Calculated properties

formula & space group & case & functional & remark & result & lab value \\
\hline
tin disulfide (SnS$_2$) & - & neutral Sn-site vacancy ($\mathrm{V_{Sn}}$) in a sheet, 36-atom simulation cell & PBEsol & - & VBM depth below vacuum 6.16 eV & - \\
NbTaK$_2$O$_6$ & Fm$\bar{3}$m & Na substituting for K ($\mathrm{Na_{K}}$), 1-in-6 replacement & PBE & - & calculated largest eigenvalue gap in the neighborhood of the Fermi level 1.793 eV; calculated HOMO-LUMO energy gap ΔE$_{HL}$ 1.793 eV & undoped KTa0.5Nb0.5O3 (alloy): band gap = 3.6 eV \\
GaInAlPSb$_2$ & P2$_1$ & neutral Ga-site vacancy ($\mathrm{V_{Ga}}$), 24-atom supercell, referenced to the pure elements & LDA & doubtful & formation enthalpy 2.00 eV & - \\
ordered Mg$_{0.2}$Zn$_{0.8}$Te & R3m & - & PET-OMAD-S (machine-learned potential) & - & frequency of the lowest Γ-point optical mode (negative values denote imaginary frequencies) 26.55 cm⁻¹ & - \\
Zr$_3$ScN & Cmcm & - & PBE & - & E$_f$ -0.81 eV per atom & - \\
InGa2Al9N12 & P31m & - & PBEsol & - & mixing energy relative to GaAl$_3$N$_4$ and InAl$_3$N$_4$ in the P3m1 structure -4.864 meV per atom & - \\
Al$_2$InP$_2$As & Imm2 & (100)-oriented surface, 6.0 Å thin film & HSE06@PBE & - & calculated minimum direct band gap 1.430 eV & - \\
aluminum sulfide (Al$_2$S$_3$) & R$\bar{3}$c & (0001)-oriented surface, 10.9 Å thin film & PBEsol & - & VBM depth below vacuum 6.99 eV & - \\
FeSi2 & P4/mmm & neutral B interstitial, 24-atom cell & PBE & doubtful & total spin magnetic moment of the cell 0.865 μB & - \\
Zr3Ti2Si3 & P63/mcm & Hf substituting for Ti, 25% Hf & SCAN & - & density of states N(E) averaged over approximately E$_F$ ± 0.4 eV 0.534 states/eV per atom & - \\
Fe2SeTe & Pmmn & (100) surface, 3.9 Å film & LDA & - & net magnetic moment μ 0.46 μB per atom & - \\
AgNaO & I4/mmm & - & PBEsol & - & average volume per atom 16.9 A^3/atom & volume = 17.43 Å³/atom (diffraction) \\